GeSi3 (R3m), +2% biaxial strain in the (0001) plane | GFN1-xTB (tight binding) | volume: 23.2 Å³ per atom
WS2 (P63/mmc), -3% biaxial strain in the (0001) plane | PET-OMat-S+D3(BJ) (machine-learned potential) | energy relative to the unstrained cell: 29.03 meV/atom | mean in-plane stress, positive in tension: -9.258 GPa
In4Te2SeS (Fmm2) | PET-OMat-S (machine-learned potential) | volume: 31.2 Å³ per atom
InAuSr4N2 (Amm2), +3.6% [100] uniaxial strain | LAK | density of states within about 0.2 eV of the Fermi level: 0.179 states/eV per atom
Mn4Na4PAs3 (Pmm2) | PET-OMat-S (machine-learned potential) | formation energy: -0.36 eV per atom
NiPtGe2 (P2_1/m), +1% biaxial strain parallel to (001) | WC | computed band gap: 0.00 eV
Cd2SeTe (C2) | GLLB-SC | computed band gap: 1.19 eV
gamma-iron | PBEsol (remark: not the ground state; doubtful) | volume: 9.9 Å³ per atom; vs experiment: volume = 11.89 Å³/atom (diffraction)